formula; symmetry; case; experimental value; method; volume [A^3/atom]
InGaPSb; R3m, #160; +3.6% uniaxial strain along [0001]; -; HSE; 28.0
Li₇O₂Cl₃; I4/mmm, #139; at 3 GPa; -; rSCAN; 11.7
Sc2Ni3Rh3B4; Cmmm; -; -; HSE; 11.4
Fe-Al compound Fe₅Al₃; Im3̄m, #229; -; -; HSE; 13.1
InSe (indium monoselenide); I4/mmm, #139; -; -; r²SCAN; 32.7
lithium magnesium titanium selenide (Li₂MgTiSe₄); P2/m, #10; -; -; GGA-PBEsol; 18.9
Au2AgZn; P4/mmm; at 8 GPa; -; GGA-PBEsol; 15.3
ordered Sn₀.₄Si₀.₄Ge₀.₂; R3m, #160; -; -; PET-OMat-S (machine-learned potential); 27.1
RbKBaSrI6; R3; -; -; GGA-PBEsol; 49.6
lanthanum yttrium oxide (La₂YO₃); P3̄m1, #164; -; -; TM; 15.8
Cd₂Hg₄SOTe₄; C2, #5; -; -; GGA-PBEsol; 29.0
Mg-Sc-Cu-Ga compound MgScCu₂Ga₂; P3̄m1, #164; -; -; BEEF-vdW; 16.7
Sn₃O₂I₂; C2/m, #12; -; -; r²SCAN+rVV10; 27.0
Sc2RuIn; P4/mmm; at 1.5 GPa; Sc2RuIn (P4/mmm) at ambient pressure: volume = 19.23 Å³/atom (293 K, diffraction); PET-OMAD-S (machine-learned potential); 18.4
InGaSSe; P6₃mc, #186; -; -; r²SCAN+D3(BJ); 25.4
In5Al2As5Bi2; R3m; -; -; GGA-PBEsol; 29.2